According to PBE+D3(BJ), a substitutional S impurity at the Cl site (SCl) in TiAsCl (space group P3m1) (11.1% S-doped, under -1% (0001) epitaxial strain) has a lattice parameter a of 3.422 angstrom, a c-axis length of 5.900 angstrom, a mean distance between the dopant and its 3 nearest neighbours of 2.407 angstrom and a lattice volume change on a per-atom basis of -0.694 %.

According to PBE, Nb4AsP3 (space group Cm) has a V/N of 16.4 Å³ per atom.

According to LDA, a substitutional Sb impurity at the Nb site (SbNb) (next to 3 S and 3 Se) in Mo2Nb2SSe7 (space group P3m1) (25% Sb-doped) has a DOS within ~0.4 eV of E_F of 0.357 states/eV per atom.

According to SevenNet-l3i5+D3(BJ) (machine-learned potential), ordered Mg0.25Cd0.75O (space group P-43m) has a ΔE_f of -1.42 eV per atom.

According to LDA, a 2D slab of ordered Sn0.5Ge0.5S2 (space group P2/m) (2-layer slab) has a direction-averaged hole mass m_h (harmonic mean) of 0.515 m_e.

According to LDA, neutral Li in an interstitial position (Li_{i}) in cubic magnesium dioxide (24-site supercell, μ_Mg at the Mg-rich limit) has an E_form of 1.54 eV.

According to PET-OMat-S (machine-learned potential), the (10-10) face of ordered Sn0.25Ge0.75 (space group P-3m1) (H-terminated 14.4 Å slab) has a surface energy referenced to the bulk and molecular H2 of 0.225 J/m2.

According to optB88-vdW, ordered Ta0.5Nb0.5Ru3 (space group P4/mmm) has a DOS within ~0.4 eV of E_F of 1.119 states/eV per atom.

According to PBEsol, CoMnGe2 (space group P6/mmm) has a DOS within ~0.4 eV of E_F of 0.681 states/eV per atom, a spin polarisation of the electronic states near the Fermi level of 13.32 % and a largest single-site spin moment (m_max) of 1.706 μB.

At the PBE level, the (010) face of Ga2InSb3 (space group Imm2) (d_slab = 6.7 Å) shows an IP of 4.58 eV.

According to PBE0@PBE, a (110)-oriented film of ordered Mg0.5Zn0.5O (approximately 8 Å thick, {100} in cubic notation) has a theoretical bandgap of 3.77 eV.

At the HSE06@PBE level, the (100) surface of Ga3P2As (space group I-4m2) (7.7 Å film) shows a theoretical bandgap of 1.73 eV.

At the LDA level, a neutral Al vacancy (next to 8 Al, 3 Nb and 1 Ti) in TiNbAl6 (space group C2/m) (24-atom cell, from the pure elements) (remark: doubtful: it includes the strain energy of another functional's geometry) shows an E_form of 2.95 eV.

At the PBEsol level, a substitutional Ga impurity at the Cd site (GaCd) in ZnCdSeTe (space group R3m) (1 of 7 replaced) shows an energy of substitution of 0.97 eV.

Experiment gives undoped BaAg2SnSe4 (I222) a band gap of 1.42 eV (298 K, diffuse reflectance). According to PBE+D3(BJ), a neutral Ba vacancy in BaAg2SnSe4 (space group I222) (32-atom cell) has a theoretical max. energy gap near E_F of 0.332 eV and a theoretical energy gap between occupied and unoccupied states of 0.000 eV.

At the PBEsol level, the (110) face of MoGeSi (space group I4mm) (d_slab = 11.6 Å) shows a DOS within ~0.2 eV of E_F of 0.558 states/eV per atom.